Computed values

With DFT (PBE), we obtain for Sc<sub>2</sub>In<sub>3</sub>AlN<sub>6</sub> (space group Fmmm) (+2.25% [010]/[001] shear strain) an electron effective mass of 0.12 mₑ.
With DFT-LDA, we obtain for ErCd (space group Pm-3m) a mass density of 9.624 g/cc, a mean nearest-neighbor separation of 3.153 Å, a cell length a of 3.641 Å and an average Er-site bond length (8 nearest neighbors) of 3.153 Å. In the lab, it shows a = 3.685 Å (CsCl type, 298 K).
Calculations on CuCrOS (space group Pm) (+1.2% shear strain between [010] and [100]) with DFT (PBEsol) (remark: doubtful: the cell may not be fully relaxed) yield a shortest S–X distance (X in the first shell) of 2.277 Å and a distance from S to its farthest first-shell neighbor of 2.676 Å.
With DFT (PBE), we obtain for Ti<sub>3</sub>IrSi<sub>4</sub> (space group Pm) a N(E) within ~0.2 eV of E<sub>F</sub> of 0.548 states/eV per atom.
With DFT (PBEsol), we obtain for PtPd2CoSi4 (space group Pm) a N(E) within ~0.2 eV of E<sub>F</sub> of 0.244 states/eV per atom.
Calculations on SnF<sub>2</sub> (space group P4<sub>1</sub>2<sub>1</sub>2) (+1.6% [100] uniaxial strain, lateral dimensions fixed) with DFT (PBE) yield an energy relative to the unstrained structure of 0.220 meV atom⁻¹ and a σ<sub>uniaxial</sub> (tensile > 0) of 0.226 GPa.
With DFT (PBEsol), we obtain for B1 AlAs an atomic volume of 18 A^3/atom. In the lab, AlAs (F-43m) shows a volume of 22.67 Å³/atom (diffraction).
With HSE06@PBE, we obtain for GeSiO<sub>4</sub> (space group P-3m1) (at 2 GPa) a computed band gap E<sub>g</sub> of 5.4 eV.
With DFT (PBE), we obtain for SnGeSTe (space group Cm) (under uniaxial strain of -3% in the [010] direction) a distance from S to its farthest first-shell neighbor of 2.719 Å and an average strain perpendicular to the loading direction of 1.032 %.
With DFT (PBE), we obtain for an atomically thin sheet of Sb<sub>4</sub>SeTe<sub>5</sub> (strained +0.5% along both in-plane axes) an energy relative to the unstrained structure of 0.332 meV atom⁻¹ and an average in-plane stress σ<sub>2D</sub> (+ tensile, − compressive) of 0.368 N/m.
With DFT (r2SCAN), we obtain for CdSn<sub>3</sub>S<sub>4</sub> (space group R-3m) an atomic volume of 23 A^3/atom.
With DFT (PBE), we obtain for Cu2NF (space group P-4m2) a cell length a of 2.941 Å, a c lattice constant of 5.603 Å, a mass density of 5.486 g/cc, a mean nearest-neighbor separation of 1.961 Å, a shortest N–X distance (X in the first shell) of 1.885 Å and a distance from N to its farthest first-shell neighbor of 1.885 Å.
Calculations on SnMoS<sub>2</sub>Se<sub>2</sub> (space group P3m1) (biaxial ε<sub>∥</sub> = +0.8%, (0001) plane) with r2SCAN+rVV10 yield a N(E) within ~0.2 eV of E<sub>F</sub> of 0.169 states/eV per atom.
Calculations on ZrTaCN (space group P4/mmm) (under uniaxial strain of -0.8% in the [001] direction) with DFT (r2SCAN) yield a N(E) within ~0.2 eV of E<sub>F</sub> of 0.315 states/eV per atom, an avg. Fermi velocity v<sub>F</sub> of 9.151 10⁵ m/s, an energy relative to the unstrained structure of 1.495 meV atom⁻¹ and a σ<sub>uniaxial</sub> (tensile > 0) of -4.415 GPa.
Calculations on an atomically thin sheet of GeTe with DFT (PBE) (remark: doubtful) yield an electron effective mass of 0.13 mₑ.
With MACE-MPA-0 (machine-learned potential), we obtain for GdLaSi<sub>4</sub> (space group I-4m2) (remark: without LO-TO splitting) a maximum zone-center phonon frequency (no LO-TO splitting) of 403 1/cm.
Calculations on Zr<sub>2</sub>CN (space group C2/m) (under uniaxial strain of -2.4% in the [010] direction) with DFT-LDA yield an atomic volume of 12 A^3/atom.
Calculations on Cu2HgSiTe4 (space group C2) with r2SCAN+D3(BJ) (remark: doubtful: it includes the strain energy of another functional's geometry) yield a total energy with respect to the I-42m-ordered phase of 19.27 meV atom⁻¹.
Calculations on W<sub>3</sub>MoS<sub>2</sub>Se<sub>6</sub> (space group Pm) (under uniaxial strain of +1.5% in the [010] direction) with PET-MAD-S 1.6+D3(BJ) (machine-learned potential) yield an atomic volume of 20 A^3/atom.
Calculations on InAl2AsBi2 (space group Cm) with DFT (PBE) yield an atomic volume of 32 A^3/atom.
Calculations on rock salt TiC (space group Fm-3m) with CHGNet 0.3.0 (machine-learned potential) yield an atomic volume of 10 A^3/atom. When TiC (Fm-3m) is measured, the volume is 10.13 Å³/atom (diffraction).
Calculations on CoIr3Ni2Si3 (space group P3m1) with rSCAN yield a N(E) within ~0.2 eV of E<sub>F</sub> of 0.482 states/eV per atom, a spin polarization near the Fermi level of -21.25 % and a highest spin magnetic moment among all atomic sites of 1.398 μB.
With PET-OMat-S (machine-learned potential), we obtain for Al4PAs3 (space group P-43m) (-1% uniaxial strain along [001]) an energy relative to the unstrained structure of 0.479 meV atom⁻¹ and a σ<sub>uniaxial</sub> (tensile > 0) of -0.695 GPa.
With SCAN, we obtain for Pb<sub>2</sub>ZrRuO<sub>6</sub> (space group Fm-3m) (remark: doubtful: it includes the strain energy of another functional's geometry) a formation energy per atom of -1.9 eV per atom.